formula	symmetry	system	method	elastic-constant Debye temperature TD [K]	lab value
α-alane (AlH3)	-	-0.75% biaxial strain in the (0001) plane	DFT (PBEsol)	906.2	-
InBN2	P-4m2	-	DFT (PBEsol)	650.7	-
AgCuSn2	P-3m1	-	DFT (PBEsol)	232.0	-
InAlN2	P3m1	-	DFT (PBEsol)	527.9	-
BaAlSiH	Cm	-	DFT (PBEsol)	389.6	-
Au	Fm-3m	-	DFT-LDA	164.2	Debye temperature 165 K (fcc, 0 K, calorimetric)
WC-type VN	P-6m2	-	DFT (PBE)	1028	VN (B1, Fm-3m): Debye temperature 420 K (calorimetric, computed per mole of metal atoms, not per mole of all atoms, low-temperature specific heat)
Rb4I3F	Pm-3m	-	DFT (PBEsol)	123.2	-
WMoGe	R3m	-	r2SCAN meta-GGA	263.9	-
WVC2	P-4m2	-	DFT (PBEsol)	373.1	-
TaNb	Pm-3m	-	PW91	246.2	TaNb (alloy, Im-3m): Debye temperature 260 K (calorimetric, low-temperature specific heat)
lonsdaleite (C)	-	-	DFT (PBEsol)	2241	C (Fd-3m): Debye temperature 2230 K (compiled low-temperature limit)
WNb3	P4/mmm	-	PW91	244.9	-
SiGeO4	Cmmm	-	DFT (PBEsol)	908.3	-
AlZrC2	R-3m	-	DFT (PBEsol)	597.8	-
Mg2Si	Fm-3m	-0.8% biaxial strain in the (001) plane	DFT (PBEsol)	579.1	unstrained Mg2Si (Fm-3m): Debye temperature 578 K (from elastic constants, from measured elastic constants)